We ran PBEsol on Ti2CrN3 (space group I4/mmm) (-0.75% biaxial strain in the (001) plane) and found that its lattice constant a is 2.932 Å, its lattice constant c is 12.47 Å, its density is 5.877 g/cm³, its mean distance to the nearest neighbour is 2.030 Å, its shortest distance from Ti to its first shell of neighbours is 1.989 Å and its longest distance from Ti to its first shell of neighbours is 2.177 Å.

When the zirconium tin selenide ZrSnSe4 (space group P2/m) (in the unit cell of ZrTiSe4) is calculated with r2SCAN+rVV10, the density of states within about 0.2 eV of the Fermi level is 0.157 states/eV per atom.

We ran r²SCAN on the zirconium hafnium vanadium nitride Zr4HfVN6 (space group C2/m) and found that its volume is 13 Å³/atom.

We ran WC on the lead zinc selenide PbZnSe2 (space group I-42d) and found that its volume is 26 Å³/atom.

We ran PBEsol on Al2SSeTe (space group Cm) and found that its shear modulus (Hill average) is 17.78 GPa, its Young's modulus (Hill average) is 44.18 GPa, its Poisson's ratio (Hill average) is 0.242, its longitudinal speed of sound in a polycrystal is 3.732 km/s and its transverse speed of sound in a polycrystal is 2.176 km/s.

When intermetallic Ni3Fe (space group I4/mmm) (in the unit cell of Ni3Sn) is calculated with PET-OMat-S (machine-learned potential), the bulk modulus is 89 GPa.

When the lead tin mercury selenide PbSn2HgSe4 (space group Imma) (62% unlike-species pairs, Imma ordering) is calculated with TM (remark: doubtful: it includes the strain energy of another functional's geometry), the energy of formation is -0.4 eV/atom.

We ran HISS on the titanium nickel germanide TiNi6Ge6 (space group P6/mmm) and found that its computed band gap is 0.0 eV.

When intermetallic MnFe4Co2Pd (space group I4/mmm) is calculated with PBEsol, the energy of formation is 0.1 eV/atom.

We ran PBEsol on the calcium magnesium zinc selenide CaMgZn2Se4 (space group Imm2) and found that its energy relative to the Amm2 order is 4.610 meV/atom.

When the scandium cobalt tin germanide Sc2Co4SnGe (space group P4/nmm) (in the unit cell of Sc2Ir4SnGe) is calculated with PBEsol, the elastic constant C33 is 105.6 GPa, the elastic constant C44 is 44.41 GPa, the Poisson's ratio (Hill average) is 0.245, the longitudinal speed of sound in a polycrystal is 4.529 km/s, the transverse speed of sound in a polycrystal is 2.633 km/s and the elastic Debye temperature is 348.2 K.

We ran r²SCAN on alpha-PbO2-type germanium oxide (space group Pbcn) (-1% isotropic strain within the (010) plane) and found that its volume is 9 Å³/atom. When unstrained GeO2 (P42/mnm) is measured, the volume is 9.20 Å³/atom (diffraction).